Calculated properties

cristobalite-type germanium oxide [No. 92]; PET-OMat-S (machine-learned potential) (remark: without LO-TO splitting); highest Γ-point phonon frequency: 889 cm⁻¹ [expt.: GeO2 (rutile-type, P42/mnm): highest zone-centre phonon 873 cm⁻¹ (300 K, micro-Raman spectroscopy)]
orthorhombic C6H3I3 [No. 19], at 1.5 GPa; r²SCAN+D3(BJ) (remark: without LO-TO splitting); highest Γ-point phonon frequency: 3196 cm⁻¹
monoclinic B6P5Sb [No. 8]; PET-OMAD-S (machine-learned potential) (remark: without LO-TO splitting); highest Γ-point phonon frequency: 819 cm⁻¹
Ga5Sb3S [P63/mcm]; PET-OMAD-S (machine-learned potential) (remark: without LO-TO splitting); highest Γ-point phonon frequency: 233 cm⁻¹
trigonal FeGe2C6P6 [No. 162]; rVV10 (remark: without LO-TO splitting); highest Γ-point phonon frequency: 1234 cm⁻¹
α-Ti3Au [Pm-3m]; r²SCAN (remark: without LO-TO splitting); highest Γ-point phonon frequency: 262 cm⁻¹
tetragonal WTa5Al2 [No. 115]; EAM (force field) (remark: without LO-TO splitting); highest Γ-point phonon frequency: 259 cm⁻¹
triclinic C16H8N2 [No. 2], at 2 GPa; rVV10 (remark: without LO-TO splitting); highest Γ-point phonon frequency: 3147 cm⁻¹
hexagonal LaZnP [No. 194]; GGA-PBEsol (remark: without LO-TO splitting); highest Γ-point phonon frequency: 338 cm⁻¹
trigonal SnPb2STe2 [No. 164]; PET-OMat-S (machine-learned potential) (remark: without LO-TO splitting); highest Γ-point phonon frequency: 172 cm⁻¹
rhombohedral HfCr3C2N2 [No. 166]; r²SCAN (remark: not the ground state; doubtful; without LO-TO splitting); highest Γ-point phonon frequency: 668 cm⁻¹
CsZnCoH6 [P312]; SevenNet-0+D3(BJ) (machine-learned potential) (remark: without LO-TO splitting); highest Γ-point phonon frequency: 1728 cm⁻¹
monoclinic W3Hf2Ta3C8 [No. 10]; r²SCAN (remark: without LO-TO splitting); highest Γ-point phonon frequency: 704 cm⁻¹
tetragonal CdPt4Zn3 [No. 139]; GGA-PBEsol (remark: without LO-TO splitting); highest Γ-point phonon frequency: 217 cm⁻¹
tetragonal Au3AgIn3Sb2 [No. 119]; PET-OMAD-S (machine-learned potential) (remark: without LO-TO splitting); highest Γ-point phonon frequency: 152 cm⁻¹
α-krypton(II) fluoride, at 2 GPa; LDA (remark: without LO-TO splitting); highest Γ-point phonon frequency: 522 cm⁻¹
rhombohedral Zr2IrCo3 [No. 166]; PET-OMat-S (machine-learned potential) (remark: without LO-TO splitting); highest Γ-point phonon frequency: 291 cm⁻¹
hexagonal SiSn [No. 186], biaxial ε_∥ = +3%, (0001) plane; PET-OMAD-S (machine-learned potential) (remark: without LO-TO splitting); highest Γ-point phonon frequency: 324 cm⁻¹
monoclinic YAu3As2 [No. 12]; PET-OMAD-S (machine-learned potential) (remark: without LO-TO splitting); highest Γ-point phonon frequency: 208 cm⁻¹
tetragonal CuIn3Sb2Te2 [No. 115]; PET-OMAD-S (machine-learned potential) (remark: without LO-TO splitting); highest Γ-point phonon frequency: 182 cm⁻¹
rhombohedral MnInAsSe [No. 160]; SevenNet-0 (machine-learned potential) (remark: not the ground state; without LO-TO splitting); highest Γ-point phonon frequency: 200 cm⁻¹
cubic Mg2Pd [No. 225]; CHGNet 0.3.0 (machine-learned potential) (remark: without LO-TO splitting); highest Γ-point phonon frequency: 197 cm⁻¹
trigonal Na2Nb2Se3S [No. 156]; MACE-MPA-0 (machine-learned potential) (remark: without LO-TO splitting); highest Γ-point phonon frequency: 332 cm⁻¹
cubic PaRu2In [No. 225], +1.6% (001) biaxial strain, out-of-plane dimension fixed; GGA-PBEsol (remark: without LO-TO splitting); highest Γ-point phonon frequency: 156 cm⁻¹